Calculations on rhombohedral CsCl3 (space group R-3m, rhombohedral) with HSE06 yield a calculated electronic band gap of 4.05 eV.
Calculations on rhombohedral Sc3S2 (space group R-3m, rhombohedral) with r2SCAN (remark: without LO-TO splitting) yield a top zone-centre optical mode of 334 cm^-1.
With SevenNet-0 (machine-learned potential), we obtain for trigonal ordered HgBe2S1.5Se1.5 (space group P3m1, trigonal) an elastic stiffness c44 of 22.96 GPa, a Poisson's ratio (Hill) of 0.314, an aggregate compressional wave velocity VP of 4.180 km s⁻¹, a transverse acoustic velocity vT in polycrystalline form of 2.176 km s⁻¹ and a Debye temperature from elastic constants of 267.3 K.
Calculations on Sc4Ga3N7 (space group R3m) (on the lattice of Sc4In3N7) with HSE06 yield a calculated smallest valence-to-conduction band gap at the same k-point of 2.338 eV.
With MACE-MPA-0 (machine-learned potential), we obtain for tetragonal AlTi2Si (space group P4/mmm, tetragonal) a volume per atom of 15.1 Å^3/atom.
Calculations on tetragonal Li2KBN2 (space group I4/mmm, tetragonal) with HSEsol yield a calculated electronic band gap of 4.34 eV.
With HSE06, we obtain for AlIn3N4 (space group P-43m) a softest optical mode frequency at q = 0 (negative if unstable) of 127.2 cm^-1.
Calculations on cubic ZnNiY2 (space group Fm-3m, cubic) with PET-OMat-S (machine-learned potential) yield a softest optical mode frequency at q = 0 (negative if unstable) of 60.63 cm^-1.
With MACE-MPA-0 (machine-learned potential), we obtain for tetragonal AgRuBa2C (space group P4/mmm, tetragonal) a bulk modulus K of 45 GPa.
Calculations on triclinic CdKSbBrCl5 (space group P1, triclinic) with HSE06 yield a calculated electronic band gap of 4.18 eV.
With r2SCAN, we obtain for CrB-type YSi ((100) plane strained biaxially by +1.5%) (remark: without LO-TO splitting) a top zone-centre optical mode of 315 cm^-1.
Calculations on 1T-VSe2 (space group P-3m1) (+3% shear strain between [1-100] and [11-20]) with LDA (VWN) yield an electronic density of states near the Fermi level (within about 0.2 eV) of 0.891 states/eV per atom, a mean magnitude of the group velocity on the Fermi surface of 2.654 10⁵ m/s and a highest spin moment of any atom of 0.029 Bohr magnetons.
With r2SCAN, we obtain for NaCl-type NaBr an electron effective mass of 0.33 m₀.
Calculations on tetragonal In2AgLiS4 (space group I-4, tetragonal) with PET-OMat-S (machine-learned potential) yield a softest optical mode frequency at q = 0 (negative if unstable) of 50.68 cm^-1.
With TPSS, we obtain for Hf2TiN2 (space group R3m) (on the lattice of Hf2ZrN2) an electronic density of states near the Fermi level (within about 0.2 eV) of 0.703 states/eV per atom.
Calculations on YTiB4 (space group Pmmm) (1 + 1 superlattice) with PBEsol yield an aggregate compressional wave velocity VP of 9.618 km s⁻¹, a transverse acoustic velocity vT in polycrystalline form of 6.154 km s⁻¹ and a Debye temperature from elastic constants of 931.0 K.
Calculations on rhombohedral Mg7Se2Te5 (space group R3m, rhombohedral) with PET-MAD-S 1.6 (machine-learned potential) yield a volume per atom of 31.5 Å^3/atom.
Calculations on PbCd2SeTe2 (space group Cm) (-0.75% uniaxial strain along [010]) with LDA yield a calculated smallest valence-to-conduction band gap at the same k-point of 1.429 eV.
With evGW0@r2SCAN, we obtain for trigonal ordered W0.25Mo0.75S0.25Se1.75 (space group P3m1, trigonal) (at 3 GPa) a calculated smallest valence-to-conduction band gap at the same k-point of 1.490 eV.
With HSE06, we obtain for triclinic BiCdRbBr3Cl3 (space group P1, triclinic) a volume per atom of 36.8 Å^3/atom.
With HSEsol, we obtain for trigonal La2O2Se (space group P-3m1, trigonal) (at 1 GPa) a volume per atom of 19.9 Å^3/atom. In the lab, La2O2Se (P-3m1) at ambient pressure shows a volume of 20.44 Å³/atom (diffraction).
With BEEF-vdW, we obtain for Lu2SiS (space group R-3m) an E_f of -1.29 eV atom⁻¹.
Calculations on hexagonal Ni5Co (space group P-62m, hexagonal) with HSE03 (remark: doubtful: the run may have ended in a false, metastable or unconverged electronic or spin state) yield a total magnetic moment per atom of 1.04 Bohr magnetons per atom.
Calculations on Ag2GeTe2Se (space group Cmc21) (on the lattice of Ag2GeTe2S) with HSE06 yield a calculated electronic band gap of 0.84 eV.